| Crystal | Symmetry | System | measured | Functional | Remark | Result |
|---|---|---|---|---|---|---|
| tetragonal Eu₂AlSiO₆ | #123 | - | - | hybrid DFT (HSE06) | - | maximum local magnetic moment 6.42 Bohr magnetons; Js 1.50 T; ferromagnetic stabilization energy relative to the lowest competing magnetic order 15 meV per magnetic atom |
| Si2ON2 | P42/m | - | Si2ON2 (Cmc21): volume = 11.76 Å³/atom (diffraction) | DFT (r2SCAN) | - | atomic volume 13.6 Å³ per atom |
| hexagonal Re₃Ni₄Ir | #187 | - | - | DFT (r2SCAN) | - | atomic volume 12.7 Å³ per atom |
| β-LiAg | #221 | - | - | DFT (r2SCAN) | - | incompressibility 47 GPa |
| cubic Na₂RuVO₆ | #225 | - | - | DFT (r2SCAN) | - | ΔEf -1.86 eV/atom |
| triclinic Bi₂Br₃F₃ | #1 | no spin | - | DFT (PBE) | - | ΔEf -1.54 eV/atom |
| tetragonal Cs₂MgH₄ | #139 | - | - | DFT (r2SCAN) | - | crystal density 3.54 g/cm^3 |
| tetragonal Ba₂MnRu₃As₄ | #129 | - | - | DFT (r2SCAN) | - | ΔEf -0.86 eV/atom |
| trigonal RbInSn₂Te₆ | #162 | - | - | hybrid DFT (HSE06) | - | computed minimum direct energy gap 0.85 eV |
| LaRhIn5 | P4/mmm | - | - | DFT (PBE) | - | crystal density 7.82 g/cm^3; ΔE vs. competing phases -22 meV atom⁻¹; atomisation energy per atom 3.54 eV/atom; total DOS at the Fermi energy 0.37 per eV per atom |
| tetragonal TiNbGa₂ | #139 | - | - | DFT (r2SCAN) | - | ΔEf -0.45 eV/atom |
| hexagonal stannic sulfide (SnS₂) | #186 | - | - | DFT (PBE) | - | atomic volume 27.7 Å³ per atom |
| monoclinic CoCrHTeO₆ | #7 | - | - | r2SCAN+U | - | computed band gap 1.97 eV |
| monoclinic sodium metathioantimonite (NaSbS₂) | #6 | - | NaSbS2 (P-1): volume = 23.95 Å³/atom (diffraction) | r2SCAN+rVV10 | - | atomic volume 23.5 Å³ per atom |
| monoclinic Ac₂NiH₆ | #11 | - | - | hybrid DFT (HSE06) | - | computed minimum direct energy gap 1.53 eV |
| hexagonal V₆Ge₂Si | #189 | - | - | DFT (r2SCAN) | - | magnetic moment per atom 0.24 μB/atom |
| Gd2MoO6 | Ccce | - | - | r2SCAN+rVV10 | - | G-modulus 51 GPa; Young's modulus of elasticity 134 GPa |
| UAu2Ga2 | I4/mmm | - | - | DFT (PBE) | - | magnetic moment per atom 0.00 μB/atom |
| KNb3Te6 | P-62m | - | - | r2SCAN+rVV10 | the magnetic order is undecided | magnetic moment per atom 0.00 μB/atom |
| trigonal MnCoSb₂ | #164 | transition: Curie | - | PBE linear response, Monte Carlo | - | Curie temperature from linear response 302 K |
| monoclinic chromium(II) orthophosphate (Cr₃(PO₄)₂) | #5 | - | - | r2SCAN+U | - | ΔEf -2.24 eV/atom |
| K3ZnP2H | Cm | - | - | DFT (r2SCAN) | - | atomic volume 29.9 Å³ per atom |
| triclinic Cr₅F₁₂ | #2 | - | - | r2SCAN+U | - | crystal density 3.20 g/cm^3 |
| triclinic K₂Fe₇O₁₁ | #1 | - | - | r2SCAN+U | - | magnetic moment per atom 0.20 μB/atom |